## RhAu3Cu4 in I4/mmm
HSE results
volume: 14.2 Å³ per atom

## niobium oxide NbO2 in I41/amd
vdW-DF3-opt2 results
volume: 11.8 Å³ per atom
experiment: NbO2 (I41/a): volume 11.68 Å³/atom (diffraction)